How well do first-principles methods describe C3H4BN2Cl3 (P-1)?

Volume
- calculated, r²SCAN+rVV10: 13.04 Å³/atom
- lab: 13.41 Å³/atom (173 K, diffraction)